| Compound | Space group | Case | Theory | ΔHf [eV atom⁻¹] | expt. |
|---|---|---|---|---|---|
| CuW3Se6 | Cmc2_1 | - | DFT (r2SCAN) | -0.36 | - |
| LiCdP | P6_3mc | - | r2SCAN+rVV10 | -0.49 | - |
| α-lead(II) fluoride | Pnma | - | DFT (r2SCAN) | -2.51 | formation enthalpy = -664 kJ/mol (orthorhombic) |
| ZrWO5 | Cmcm | - | DFT (PBE) | -2.71 | - |
| Mg2CrO4 | Fd-3m | - | DFT (PBE) | -2.30 | - |
| LaPtH3 | Cmcm | - | DFT (r2SCAN) | -0.66 | - |
| SrCaCdSb2 | Cmc21 | - | r2SCAN+rVV10 | -1.02 | - |
| Ba2LaSc2NbO9 | P-3m1 | - | DFT (r2SCAN) | -3.50 | - |
| YFeGa4 | Pmma | no spin | DFT (r2SCAN) | -0.36 | - |
| Rb2NaCuF6 | Fm-3m | - | DFT (r2SCAN) | -2.60 | - |
| BiBeCl5 | P2_1/c | - | r2SCAN+rVV10 | -1.39 | - |
| NbAsO4 | Pna2_1 | - | DFT (r2SCAN) | -2.18 | - |
| beta-lithium nitride | - | - | DFT (PBE) | -0.36 | Li3N (P6/mmm): formation enthalpy = -166.1 kJ/mol (powder, high-temperature oxide melt drop solution calorimetry) |
| potassium hexafluoronickelate(III) | C2/m | - | r2SCAN+U | -2.63 | - |
| CaIr4Zn2Ge2 | I4/mmm | - | DFT (r2SCAN) | -0.48 | - |
| SrFe2O4 | R32 | - | r2SCAN+U | -1.93 | - |
| Ba3MnSe4 | I-43m | - | DFT (r2SCAN) | -1.89 | - |
| Re3As | Pm-3n | spin-unpolarized | DFT (PBE) | 0.78 | - |
| RbCuMn3S4 | Cmme | - | DFT (r2SCAN) | -1.03 | - |
| VCoGa8 | P4/nmm | - | DFT (r2SCAN) | -0.14 | - |
| Ba2PdCu3 | P6/mmm | - | DFT (r2SCAN) | -0.17 | - |
| Ta2WC2Te2 | P-3m1 | - | r2SCAN+rVV10 | -0.19 | - |
| Sr2LuTaO6 | I4/m | - | DFT (r2SCAN) | -3.47 | - |
| WC-type zirconium monosulfide | - | - | HSEsol | -1.95 | - |
| P2NCl7 | R-3 | - | r2SCAN+D4 | -0.74 | - |
| gamma''-iron mononitride | - | - | DFT (PBE) | -0.13 | - |
| Ce2Ti3O9 | P4/mmm | - | r2SCAN+U | -3.54 | - |
| Ca4MgCdSb4 | Cm | - | DFT (r2SCAN) | -1.02 | - |
| Tl3CdF5 | P4/nmm | - | r2SCAN+rVV10 | -2.08 | - |
| CaY2Ni2Si4 | I4_1/amd | - | DFT (r2SCAN) | -0.73 | - |
| thallium indium disulfide-II | - | - | r2SCAN+rVV10 | -0.71 | - |
| LuAlF6 | Fm-3m | - | r2SCAN0 | -4.23 | - |